vdW-DF-cx gives aluminium antimonide an isotropic shear modulus of 29.1 GPa, an isotropic Young's modulus of 73.9 GPa, an isotropic Poisson's ratio of 0.271, an elastic constant C11 of 80.4 GPa, an elastic constant C12 of 40.6 GPa and an elastic constant C13 of 40.6 GPa. In experiments on it, the shear modulus is 31.9 GPa, the Young's modulus is 83 GPa (polycrystal, 298 K), the Poisson's ratio is 0.268 (isotropic average of measured elastic constants), the C11 is 89.39 GPa (sphalerite, 300 K, ultrasonic wave propagation) and the C12 is 44.27 GPa (single crystal, 300 K).
vdW-DF3-opt2 gives zirconium silicon sulfide (space group P4/nmm, no. 129) a longitudinal speed of sound of 7.27 km/s, a transverse speed of sound of 4.38 km/s and a Debye temperature of 559 K.
HSEsol predicts that mullite-type Bi2Ga4O9 has a calculated band gap of 4.2 eV. Measurements on Bi2Ga4O9 (Pbam) find a band gap of 2.75 eV (powder).
OFR2 gives theta-copper dialuminide (space group I4/mcm, no. 140) a volume of 14 Å³/atom. As measured, it has a volume of 14.96 Å³/atom (diffraction).
DFT-LDA gives C15 ZrFe2 (space group Fd-3m) a formation energy of -0.2 eV/atom. Experimentally, it has a formation enthalpy of -75 kJ/mol (298.15 K, value recommended from a review of earlier thermodynamic measurements).
GGA-PBEsol gives ilmenite iron titanium trioxide a magnetic moment of 0.8 μB/atom.
r2SCAN0 predicts that RhSi (space group P21/c) has a calculated band gap of 0.3 eV.
HSE06, corrected for spin-orbit coupling predicts that Ba(IO3)2·H2O (space group C2/c) has a calculated least direct gap of 5.35 eV.
r2SCAN0 gives Tl2CdSnSe4 (space group I-42m, no. 121) a lattice constant a of 8.149 Å and a lattice constant c of 6.921 Å. When it is measured, a = 8.049, c = 6.857 Å (polycrystal, powder X-ray diffraction).
optB86b-vdW gives LaPt (space group Cmcm) a formation energy of -1.2 eV/atom. When LaPt (Cmcm) is measured, the formation enthalpy is -199 kJ/mol (298 K, high temperature calorimetry).
r2SCAN+D4 predicts that post-perovskite calcium iridate has a lattice constant a of 3.164 Å, a lattice constant b of 9.738 Å and a lattice constant c of 7.274 Å. In the lab, it shows a = 3.147, b = 9.866, c = 7.302 Å (diffraction, on the paper's own axes).
optB88-vdW gives ScAu2 (space group I4/mmm, no. 139) a formation energy of -0.9 eV/atom. In experiments on it, the formation enthalpy is -250.2 kJ/mol (high-temperature direct synthesis calorimetry).
r2SCANh predicts that BaTm2ZnO5 (space group Pnma, no. 62) has a lattice constant a of 12.143 Å, a lattice constant b of 5.628 Å and a lattice constant c of 6.956 Å. Measurements on it find a = 12.255, b = 5.678, c = 7.019 Å (diffraction, on the paper's own axes).
SCAN predicts that C15 NbCr2 (space group Fd-3m) has a magnetic moment of 0.0 μB/atom.
HSE predicts that rock salt rubidium chloride (space group Fm-3m, no. 225) (r2SCAN+rVV10 optimized structure) has a calculated band gap of 6.3 eV. Experimentally, it has a band gap of 8.2 eV (rocksalt, 80 K, direct, Γ15(3/2)-Γ1 interband threshold, optical absorption).
HISS gives perovskite barium zirconium trisulfide (r2SCAN+rVV10 optimized structure) a calculated band gap of 2.2 eV. As measured, it has a band gap of 1.83 eV (distorted perovskite, powder, diffuse reflectance and transmittance).
DFT-LDA predicts that chalcopyrite silver gallium ditelluride has a volume of 29 Å³/atom. In the lab, it shows a volume of 29.51 Å³/atom (diffraction).
BLYP gives Cu3SbSe4 (space group I-42m) an elastic constant C33 of 64.5 GPa, an elastic constant C44 of 25.1 GPa and an elastic constant C66 of 23.5 GPa.
LAK gives anhydrous lithium hydroxide (space group P4/nmm, no. 129) a calculated band gap of 4.7 eV.
revPBE+D3 gives rhombohedral tetracesium lead hexabromide a lattice constant a of 13.881 Å and a lattice constant c of 17.530 Å. Experimentally, Cs4PbBr6 (R-3c) has a = 13.719, c = 17.308 Å (trigonal zero-dimensional halide, powder, 298 K, hexagonal setting, synchrotron XRD).
AM05 gives natrotantite (Na2Ta4O11) a volume of 12 Å³/atom. When it is measured, the volume is 11.99 Å³/atom (diffraction).
vdW-DF3-opt2 gives Co2TiSi (space group Fm-3m) a formation energy of -0.7 eV/atom. In experiments on it, the formation enthalpy is -245 kJ/mol (give or take 0.018, at 298 K, by direct synthesis calorimetry).
RPBE gives spinel iron thiochromite a volume of 18 Å³/atom. When FeCr2S4 (Fd-3m) is measured, the volume is 17.83 Å³/atom (diffraction).
BLYP gives A15 V3Ir (space group Pm-3n, no. 223) a volume of 14 Å³/atom. Experimentally, it has a volume of 13.70 Å³/atom (diffraction).
revPBE+D3 predicts that TbMnO3 (space group Pnma) (remark: the highest of several in any direction) has a LO phonon at Γ of 666 cm⁻¹.
r²SCAN gives orthorhombic YFO (space group Pnma, no. 62) a volume of 11 Å³/atom. In the lab, it shows a volume of 11.19 Å³/atom (diffraction).
r2SCAN+rVV10 predicts that alpha-antimony(III,V) oxide has a lattice constant a of 5.431 Å, a lattice constant b of 4.813 Å and a lattice constant c of 11.801 Å. Measurements on SbO2 (Pna21) find a = 5.434, b = 4.809, c = 11.779 Å (single crystal, single-crystal X-ray diffraction, on the paper's own axes).
revPBE+D3 gives hexagonal pentatitanium trisilicide an elastic constant C33 of 310 GPa, an elastic constant C44 of 111 GPa and an elastic constant C66 of 99.4 GPa. Measurements on it find a C33 of 268 GPa (hexagonal Ti5Si3, 298 K), a C44 of 93 GPa (hexagonal Ti5Si3, 298 K) and a C66 of 89.3 GPa (single crystal, rectangular parallelepiped resonance).
HSE predicts that europium(III) tungstate (space group C2/c, no. 15) has a calculated least direct gap of 3.27 eV.
revPBE predicts that γ′-trinickel aluminide (space group Pm-3m, no. 221) has a bulk modulus of 172 GPa. In experiments on it, the bulk modulus is 171 GPa.
DD-RSH-CAM with spin-orbit coupling predicts that Ba5(BO3)3F (space group Pnma, no. 62) (r2SCAN-optimized structure) has a calculated least direct gap of 7.73 eV. Experiment gives it an optical gap of 5.42 eV (orthorhombic, Sr5(BO3)3F type, single crystal, 80 K, optical absorption).
MACE-MPA-0 (a learned potential that was trained on PBE), at its own relaxed structure and not DFT's predicts that orthorhombic germanium disulphide has a volume of 29 Å³/atom. Measurements on GeS2 (Fdd2) find a volume of 24.82 Å³/atom (diffraction).